Computed values

We ran PBEsol on the Cd₃SSeTe(11-20) surface (P3m1, trigonal) (4.3 Å thick) and found that its mean distance to the nearest neighbour is 2.539 Å, its distance between the film's outermost nuclei is 3.070 Å and its shortest distance between two atoms is 2.445 Å. We ran LDA on the Ni₂GeSi(010) surface (P2₁/m, monoclinic) (10.1 Å thick) and found that its work function is 5.0 eV. We ran PBE on a Si dopant on a Bi site (Si(Bi)) in a sheet of BiTeI (14.3% Si-doped, at an in-plane biaxial strain of +0.75%) (remark: doubtful) and found that its ionization potential is 5.2 eV. We ran PBEsol on a (11-20) film of TlPb (about 10 Å thick ({110} on the underlying cubic axes), with In for the outermost Pb) and found that its calculated band gap is 0.0 eV. We ran LDA on an atomically thin sheet of ε-GaSe (3-layer stack) and found that its ionization potential is 5.5 eV. When GaSe (P-6m2) is measured, the ionisation energy is 5.4 eV (ultraviolet photoemission in ultrahigh vacuum). When an atomically thin sheet of SnSSe (C2/m, monoclinic) (2-layer stack) is calculated with HSE06, the ionization potential is 6.6 eV. We ran PBEsol on ZrTa₆ (R-3, rhombohedral) and found that its calculated band gap is 0.0 eV. When spinel Si₂GeN₄ is calculated with PBE, the energy of mixing from Si3N4 and Ge3N4 in the Fd-3m structure is -49.94 meV/atom.